Calculated properties

1. orthorhombic Al2Ga2N3As (Cmm2): HISS average volume per atom 13 Å³/atom
2. Ag3AsSe4 (P-43m): BLYP average volume per atom 29 Å³/atom
3. tetragonal Ga2AuLa3 (P4/mmm): r2SCAN+rVV10 average volume per atom 26 Å³/atom
4. CaZn2Cu4 (I4/mmm): r²SCAN average volume per atom 15 Å³/atom
5. tetragonal magnesium sulfate (MgSO4) (I-4), +0.5% uniaxial strain along [001]: r²SCAN average volume per atom 17 Å³/atom; vs measured: unstrained MgSO4 (Pnma): volume = 11.35 Å³/atom (diffraction)
6. BaTeS2 (P4mm): HSE average volume per atom 28 Å³/atom
7. trigonal ordered In0.25Ga0.75P (P3m1): r²SCAN average volume per atom 22 Å³/atom
8. Ti2CuAl5 (P4/mmm): GGA-PBEsol average volume per atom 15 Å³/atom
9. tetragonal ZnBeGe2As4 (I-4): r²SCAN average volume per atom 21 Å³/atom
10. orthorhombic ordered KLi2As0.5Sb0.5 (Pmm2): WC average volume per atom 25 Å³/atom
11. trigonal ordered Ga0.25Al0.75N (P3m1): GGA-PBEsol average volume per atom 11 Å³/atom
12. monoclinic ordered In0.5Ga0.25Al0.25As0.25Sb0.75 (Cm): HSE average volume per atom 30 Å³/atom
13. tetragonal Zn2YGe (P4/mmm): AM05 average volume per atom 18 Å³/atom
14. VAuGa2 (P4/mmm): r2SCAN-L average volume per atom 15 Å³/atom
15. orthorhombic ordered In0.5Ga0.5P0.75As0.25 (Cmm2): PET-OMAD-S (machine-learned potential) average volume per atom 23 Å³/atom
16. orthorhombic Sn7InNi4 (Amm2): r²SCAN average volume per atom 19 Å³/atom